At the r2SCAN meta-GGA level, Hf5Sn4 [P63/mcm] shows a volume of 21.6 Å³/atom.
At the r²SCAN+rVV10 level, CsHg2Br5 [I4/mcm] shows a formation energy of -0.88 eV/atom.
At the r2SCAN meta-GGA level, V2Ni21B6 [Fm-3m] (remark: the magnetic order is undecided) shows a magnetic moment of 0.02 μB/atom.
According to r2SCAN meta-GGA, B1 SrO has a density of 5.01 g/cm³, an energy above competing phases of -830 meV/atom and a cohesive energy of 5.29 eV/atom. Experiment gives it a density of 4.99 g/cm³ (cubic, single crystal, 300 K) and a cohesive energy of 5.18 eV per atom (with the zero-point motion left in, extrapolated to 0 K, from enthalpies of formation and atomisation).
According to GGA-PBE, PbAu2O4 [I41/a] has a density of 10.61 g/cm³, an energy above competing phases of -114 meV/atom and a cohesive energy of 3.58 eV/atom.
According to r²SCAN+rVV10, Pb2OIF [Cmme] has a calculated least direct gap of 3.00 eV.
At the r2SCAN meta-GGA level, Ca3Rh4Si4 [I-43m] shows a formation energy of -0.96 eV/atom.
According to r²SCAN+rVV10, NiICl [I4/m, No. 87] has a volume of 24.9 Å³/atom.
At the DD-r²SCANH with spin-orbit coupling level, LuYO3 [Cm, No. 8] shows a calculated band gap of 6.55 eV.
According to r²SCAN+rVV10, orthorhombic BaI2 [Pnma, No. 62] has a density of 5.19 g/cm³, an energy above competing phases of -306 meV/atom and a cohesive energy of 3.81 eV/atom. As measured, it has a density of 5.15 g/cm³ (printed as specific gravity) and a cohesive energy of 3.426 eV per atom.
According to r²SCAN+rVV10, Na2BaHgP2 [Pmc21, No. 26] has a density of 4.88 g/cm³ and a cohesive energy of 2.73 eV/atom.
According to r2SCAN meta-GGA, Mn9O8Cl2 [R-3m, No. 166] (remark: the magnetic order is undecided) has a magnetic moment of 0.26 μB/atom.